Calculated properties

When tetragonal Y<sub>5</sub>SbTe<sub>4</sub> (space group I4/m) is calculated with r2SCAN+rVV10, the density is 6.15 g/cm³, the energy above competing phases is 15 meV/atom, the cohesive energy is 5.00 eV/atom and the states at Fermi level is 0.54 per eV per atom.

When rhombohedral ordered In<sub>0.5</sub>Ga<sub>0.5</sub>As<sub>0.5</sub>P<sub>0.5</sub> (space group R3m) is calculated with r2SCAN+rVV10, the volume is 24.0 Å³/atom.

When cubic MgGe<sub>26</sub>Te<sub>27</sub> (space group Fm-3m) is calculated with HSEsol, the energy of formation is -0.08 eV/atom.

We ran r2SCAN on cubic Fe<sub>3</sub>Pd (space group Fm-3m) and found that its bulk modulus is 179 GPa.

When monoclinic Ba<sub>5</sub>Bi<sub>5</sub>O<sub>13</sub> (space group C2) is calculated with HSE06, the calculated least direct gap is 0.99 eV.

When the (211) surface of Fe4Co5 (space group I4/mmm) is calculated with r2SCAN, the surface energy is 2.81 J/m2.

When the (001) surface of Ti2Pd5Ag4Pb (space group P4/mmm) is calculated with r2SCAN, the surface energy is 0.61 J/m2.

We ran r2SCAN on tetragonal Fe<sub>4</sub>Ni<sub>5</sub> (space group I4/mmm) and found that its volume is 11.1 Å³/atom.

We ran PBEsol on orthorhombic Y<sub>6</sub>Ni<sub>2</sub>Cu (space group Immm) and found that its net moment is 0.00 μB/atom.

We ran r2SCAN on tetragonal LiCuAl<sub>2</sub>O<sub>4</sub> (space group I-4) and found that its density is 3.73 g/cm³, its energy above competing phases is 116 meV/atom and its cohesive energy is 5.51 eV/atom.

We ran r2SCAN+U on trigonal Ca<sub>24</sub>Co<sub>5</sub>InO<sub>36</sub> (space group P-3) and found that its density is 3.98 g/cm³ and its energy above competing phases is 48 meV/atom.

We ran r2SCAN on β-USi2 (space group P6/mmm) (no spin) and found that its energy of formation is -0.26 eV/atom. When USi2 (phase not stated) is measured, the formation enthalpy is -31 kcal/mol (298 K).

We ran r2SCAN on cubic WSn (space group P2<sub>1</sub>3) and found that its calculated band gap is 0.00 eV.

We ran r2SCAN+rVV10 on tetragonal ThSiSe (space group I4/mmm) and found that its energy of formation is -1.37 eV/atom.

When V<sub>N</sub>[0] in monoclinic Y<sub>5</sub>HfN<sub>6</sub> (space group C2/m) (at the N-rich extreme) is calculated with r2SCAN, the defect formation energy is 4.36 eV.

When tetragonal ordered Tl<sub>3</sub>Mg<sub>0.125</sub>Hg<sub>0.875</sub>Br<sub>5</sub> (space group I-4m2) is calculated with HSEsol, the calculated band gap is 2.71 eV.

When the cubic LiRh<sub>2</sub>Ge(100) surface (space group Fm-3m) is calculated with r2SCAN, the surface energy is 2.05 J/m2.

We ran r2SCAN on hexagonal Ti<sub>4</sub>AlCO<sub>2</sub> (space group P6<sub>3</sub>/mmc) and found that its volume is 11.5 Å³/atom.

When monoclinic ordered Hf<sub>0.5</sub>Ti<sub>0.5</sub>O<sub>2</sub> (space group P2/c) (NM calculation) is calculated with r2SCAN, the energy of formation is -3.54 eV/atom. When HfTiO4 (orthorhombic alpha-PbO2 type, disordered, Pbcn) is measured, the formation enthalpy is -2034 kJ/mol (powder, 298 K, oxide-melt solution calorimetry with tabulated oxide enthalpies).

We ran HSE06 on triclinic CuNi<sub>7</sub>Ta<sub>16</sub>O<sub>48</sub> (space group P-1) (remark: the magnetic order is undecided) and found that its largest atomic moment is 1.73 μB, its magnetisation is 0.01 T and its lead of parallel spins over the best other order is -2 meV per magnetic atom.

When hexagonal KZnAs (space group P6<sub>3</sub>/mmc) is calculated with r2SCAN, the electronic permittivity by r2SCAN is 8.37.

We ran r2SCAN+rVV10 on monoclinic Y<sub>3</sub>Pd<sub>4</sub>Al<sub>7</sub> (space group C2/m) (NM calculation) and found that its density is 5.76 g/cm³, its cohesive energy is 4.90 eV/atom and its states at Fermi level is 0.47 per eV per atom.

We ran optB86b-vdW on bulk Janus 2H-molybdenum sulfide selenide and found that its calculated band gap is 0.79 eV. Experiment gives MoSeS (P3m1) a band gap of 1.96 eV (film, 1 layer, 13 K, scanning tunnelling spectroscopy).

We ran r2SCAN on orthorhombic Mg<sub>3</sub>V<sub>2</sub>O<sub>8</sub> (magnesium orthovanadate) (space group Cmce) and found that its mean energy of the longitudinal polar phonons is 81 meV.